Crystal, Space group, Case, Functional, Remark, Result, expt.
Ti2CN, Cmmm, "(010) face, 4.2 Å film", DFT (PBEsol), -, surface energy 1.8 J m-2, -
LaFeO3, Pm-3m, -, DFT-LDA, -, bulk modulus B 219 GPa, "LaFeO3 (Pnma): bulk modulus = 175 GPa (powder, 110 K, high-pressure neutron diffraction to 6.4 GPa)"
PaPt3, P63/mmc, "(0001) face, 5.0 Å film", r2SCAN meta-GGA, -, vacuum work function 4.8 eV, -
TaSi2, Fddd, -, r2SCAN meta-GGA, -, DOS within ~0.4 eV of E_F 0.256 states/eV per atom, -
beta-GaN, -, "(110) face, 9.5 Å film", DFT-LDA, doubtful: it includes the strain energy of another functional's geometry, surface energy 2.1 J m-2, -
Heusler LiPd2Ga, Fm-3m, "(110) face, 10.5 Å film", DFT-LDA, -, vacuum work function 4.3 eV, -
CdPb, P-6m2, "(11-20) face, 5.1 Å film", DFT (PBE), doubtful, DOS within ~0.2 eV of E_F 0.515 states/eV per atom, -
SiGe3, P3m1, -, DFT (PBEsol), -, formation energy per atom 0.0 eV atom⁻¹, -
YCoGa5, P4/mmm, "Ni_Co, 1 in 4", DFT (PBEsol), -, DOS within ~0.4 eV of E_F 0.374 states/eV per atom, -
Cd6ZnHgSe8, P1, -, PET-OMat-S (machine-learned potential), -, bulk modulus B 46 GPa, -
BaCa3F4Cl4, I4mm, -, r2SCAN meta-GGA, -, total (electronic + ionic) dielectric constant 13, -
Ga3AsP2, Cmc21, "(100) face, 5.8 Å film", GLLB-SC, -, calculated VBM–CBM gap 1.9 eV, -
In2Al2As3Sb, R3m, "Sn_Sb, 1 in 4", DFT (PBE), "doubtful: the moment doesn't fit the electron count, so bands are partly filled on this k-mesh", total magnetic moment per cell 0.630 μ_B; max. atomic spin moment m_s 0.208 μ_B, -
LaY3Al4O12, Im-3m, -, DFT (PBE), -, cell volume per atom 10 Å3/atom, -
GeSiO4, C2221, "(110) surface, 5.1 Å film", HSE06@PBE, -, calculated E_g (direct) 6.173 eV, -
LuN, Fm-3m, "(001) face, 14.3 Å film", DFT (PBE), -, ⟨d_NN⟩ 2.320 Å; vertical distance between the film's topmost and bottommost nuclei 11.76 Å; shortest interatomic distance 2.291 Å, -